Simulation summary

With r²SCAN, we obtain for 2H-tungsten diselenide (P6$_3$/mmc) a length of lattice vector a of 3.315 Å and a unit-cell parameter c of 13.718 Å. As measured, WSe2 (P63/mmc) has a = 3.282, c = 12.96 Å (2H hexagonal, quoted from earlier work).

With B3LYP, we obtain for AsI$_3$ (arsenic triiodide) (R$\bar{3}$) (remark: it relaxed far from the starting structure) a length of lattice vector a of 8.263 Å and a unit-cell parameter c of 33.789 Å. Experimentally, AsI3 (R-3) has a = 7.18 Å (hR8).